First-principles data

formula	space group	method	result	measured
CeHfK2S4	P2/m, #10	r²SCAN+rVV10	density of states at the Fermi energy including spin-orbit interaction 0.39 per eV per atom	-
AlBi3Hf2	P-4m2, #115	r2SCAN meta-GGA	EFG Vzz (Hf) 5.23 ×10²¹ V/m²; ηQ(Hf) 0.31; unsigned quadrupole coupling constant (QCC) of Hf 426 MHz; highest zero-field quadrupole resonance frequency of the Hf nuclei 90.4 MHz; EFG Vzz (Al) -3.79 ×10²¹ V/m²; ηQ(Al) 0.00	-
CrO7P2	P-1, #2	r²SCAN+U	formation enthalpy -2.25 eV per atom	-
LaRh2Sn	R-3m, #166	r2SCAN meta-GGA	wavelength of the dip in R(λ) 740 nm; reflectance at the local minimum of the reflection spectrum 49 %	-
ordered Sn0.5Si0.5Se2	P-42c, #112	r²SCAN+rVV10	electron effective mass m* 0.20 m₀	-
Ge2SbSe3	P2_1/m, #11	r²SCAN+rVV10	imaginary part of the interband dielectric function at 0.5 eV 7.7; imaginary part of the interband dielectric function at 0.75 eV 8.3; imaginary part of the interband dielectric function at 1 eV 9.8; imaginary part of the interband dielectric function at 1.25 eV 5.9; imaginary part of the interband dielectric function at 1.5 eV 8.4; imaginary part of the interband dielectric function at 2 eV 9.3	-
Ga5RhSc3	Amm2, #38	r2SCAN meta-GGA	imaginary part of the interband dielectric function at 0.5 eV 35; imaginary part of the interband dielectric function at 0.75 eV 27; imaginary part of the interband dielectric function at 1 eV 31; imaginary part of the interband dielectric function at 1.25 eV 28; imaginary part of the interband dielectric function at 1.5 eV 26; imaginary part of the interband dielectric function at 2 eV 23	-
YNiRh2B	P4/mmm	r2SCAN meta-GGA	imaginary part of the interband dielectric function at 3 eV 12; imaginary part of the interband dielectric function at 5 eV 8.2	-
Cu5ScZn7	Imm2, #44	r2SCAN meta-GGA	plasma frequency 4.44 eV; Fermi-surface rms average of vF 5.14 ×10⁵ m/s; ρ0λ product 14.1 ×10⁻¹⁶ Ω m²; smallest principal plasma frequency 4.35 eV; highest plasma frequency ωp in any direction 4.51 eV; ρλ product along the best axis 13.6 ×10⁻¹⁶ Ω m²	-
MnGa2S4	I-42m	r2SCAN meta-GGA	mean atomic volume 21.6 Å³/atom	MnGa2S4 (C2/c): volume = 20.77 Å³/atom (diffraction)
Yb3Rh2H12	P-3m1	HSE06 hybrid DFT	calculated minimum direct energy gap 1.30 eV; calculated band-gap energy (incl. SOC) 0.77 eV; calculated spin-orbit-corrected direct band-gap energy 0.78 eV	-
BaCa2Sn2Zn2	R-3m, #166	r2SCAN meta-GGA	N(EF) 0.10 per eV per atom	-